First-principles data

Calculations on LiRhF4 (Cmmm) (+2.4% uniaxial strain along [010]) with DFT (r2SCAN) yield a V/N of 11.3 Å³ per atom.
Calculations on ScInN2 (C2/m) (+2.4% uniaxial strain along [001], other dimensions held) with hybrid DFT (HSE06) yield a calculated minimum direct band gap of 2.557 eV.
Calculations on A15 Ti3Pt (+2% biaxial strain in the (111) plane) with hybrid DFT (HSE06) yield a V/N of 16.0 Å³ per atom. When unstrained Ti3Pt (Pm-3n) is measured, the volume is 15.91 Å³/atom (diffraction).
Calculations on ZrPd2 (I4/mmm) (on the lattice of TiPd2) with DFT (r2SCAN) (remark: without LO-TO splitting) yield an ω_max(Γ) of 213 cm^-1.
With DFT (PBEsol), we obtain for LaAuS2 (Pmma) a bulk modulus B0 of 53 GPa.
Calculations on Ga4Se7S (P1) with MS0 (remark: doubtful: it includes the strain energy of another functional's geometry) yield a ΔH_mix relative to GaSe2 (P1) and GaS2 (P1) of -4.435 meV atom⁻¹.
Calculations on GaAsO3 (R3m) with DFT (PBEsol) yield a bulk modulus B0 of 94 GPa.
With hybrid DFT (HSE06), we obtain for CuZnHgBTe4 (I-4) a conduction-band effective mass of 0.12 mₑ.